Simulation summary

formula & symmetry & system & functional & remark & result & experimental value \\
\hline
rock-salt ytterbium(II) selenide & - & +3% biaxial strain in (001), no Poisson relaxation & HSE06 & 4f levels left out & calculated E$_{gap}$ 2.8 eV & unstrained YbSe (Fm-3m): band gap 1.35 eV (lower end of a quoted experimental range) \\
BiFeO3 & R3c & +0.5% biaxial strain in the (0001) plane & WC & not the ground state & calculated E$_{gap}$ 0.0 eV & - \\
gamma-nickel & - & - & GGA-PBE & - & second-order elastic constant C$_{12}$ 158.4 GPa; second-order elastic constant C$_{44}$ 131.3 GPa; maximum atom-resolved spin moment 0.662 μ_B; Poisson's ratio (Hill) 0.293; isotropic aggregate V$_{P}$ 6.015 km/s; polycrystalline transverse sound velocity 3.257 km/s & C12 147.3 GPa (fcc), C44 118.5 GPa (single crystal, magnetically saturated), ordered moment 0.62 μB (for Ni, neutron scattering), Poisson's ratio 0.306 (isotropic, unmagnetised), longitudinal speed of sound 5.6 km/s (isotropic), transverse speed of sound 3080 m/s (fcc) \\
K9TiFe2F18 & P-3m1 & - & r²SCAN & - & magnetic moment per atom 0.3 Bohr magnetons per atom & - \\
Hg2In & I4/mmm & - & PBE+D3(BJ) & - & formation energy 0.0 eV atom⁻¹ & - \\
SnSi$_{3}$CGe$_{3}$ & Pmm2 & - & GFN1-xTB (tight binding) & without LO-TO splitting & ω$_{max}$(Γ) 538 cm⁻¹ & - \\
Co$_{3}$Pd$_{4}$Sn$_{4}$ & P3m1 & - & GGA-PBEsol & - & magnetic moment per atom 0.0 Bohr magnetons per atom & - \\
Y$_{3}$GaN$_{4}$ & R$\bar{3}$m & - & GGA-PBE & - & calculated density 6.041 g/cm3; average nearest-neighbour interatomic distance 2.363 angstrom; lattice parameter a 3.400 angstrom; lattice constant c 32.33 angstrom; avg. NN distance at the Ga site (6 neighbors) 2.284 angstrom & - \\
BaFeRhGe$_{9}$ & C2/c & - & GGA-PBE & - & lattice parameter a 6.504 angstrom; cell length b 22.55 angstrom; lattice constant c 6.473 angstrom; β angle of the conventional unit cell 90.20 ° & - \\
gallia (Ga$_{2}$O$_{3}$) & Pbcn & - & GGA-PBEsol & - & bulk modulus B 221 GPa & Ga2O3 (β, C2/m): bulk modulus 202 GPa \\
Ba$_{2}$S$_{3}$ & I4$_{1}$md & +3% strain applied along the [001] axis & GGA-PBEsol & - & static k value 15 & - \\
Ca$_{3}$MgF$_{8}$ & Cmmm & -1% biaxial strain parallel to (010) & GGA-PBE & - & average volume per atom 13 Å³/atom & - \\
L12 Fe$_{3}$Ni & - & -1% strain applied along the [001] axis & MACE-MPA-0 (machine-learned potential) & - & energy relative to the unstrained structure 0.167 meV per atom; uniaxial tensile stress (negative in compression) -0.434 GPa & - \\
TaNbN$_{2}$ & P$\bar{6}$m2 & - & GGA-PBE & - & formation energy -1.1 eV atom⁻¹ & - \\
D03 Fe$_{3}$Ge & - & - & PET-OMat-S (machine-learned potential) & - & modulus of rigidity (Hill average) 68.17 GPa; Young's modulus (Voigt–Reuss–Hill average) 179.4 GPa; second-order elastic constant C$_{11}$ 203.2 GPa; second-order elastic constant C$_{12}$ 142.3 GPa; second-order elastic constant C$_{44}$ 115.9 GPa; Poisson's ratio (Hill) 0.316 & - \\
Sr3Ti2SnO9 & P4/mmm & - & HSE06 & - & calculated E$_{gap}$ 3.3 eV & - \\
tin ditelluride (SnTe$_{2}$) & - & nanosheet & GGA-PBEsol & - & E$_{vac}$ − E$_{F}$ 5.1 eV & - \\
Ge$_{3}$Si & P$\bar{6}$m2 & uniaxial [0001] strain of +2%, laterally clamped & LDA & - & energy relative to the unstrained structure 4.680 meV per atom; uniaxial tensile stress (negative in compression) 3.380 GPa & - \\
Pb$_{2}$HfZrO$_{6}$ & P4/mmm & - & HSE06@PBE & - & calculated E$_{gap}$ 3.5 eV & - \\
Sr$_{2}$RuNbO$_{6}$ & P4/mmm & +1% strain applied along the [001] axis & GGA-PBE & - & calculated E$_{gap}$ 0.0 eV & - \\
K$_{5}$CuSe$_{3}$ & P$\bar{6}$2m & - & PBE+D3 & doubtful & directionally averaged hole effective mass (harmonic mean) 4.548 m0 & - \\
La$_{2}$YScO$_{6}$ & Amm2 & at 5 GPa & LDA & - & CBM effective mass 0.98 m0 & - \\
Y$_{3}$AlP$_{4}$ & Pm$\bar{3}$m & - & GGA-PBEsol & - & DOS near E$_{F}$ (about ±0.2 eV) 0.194 states/eV per atom; modulus of rigidity (Hill average) 52.87 GPa; Young's modulus (Voigt–Reuss–Hill average) 132.1 GPa; second-order elastic constant C$_{11}$ 205.8 GPa; second-order elastic constant C$_{12}$ 28.57 GPa; second-order elastic constant C$_{44}$ 36.91 GPa & - \\
Ba$_{2}$PCl & R$\bar{3}$m & - & GGA-PBEsol & doubtful & static k value 17 & - \\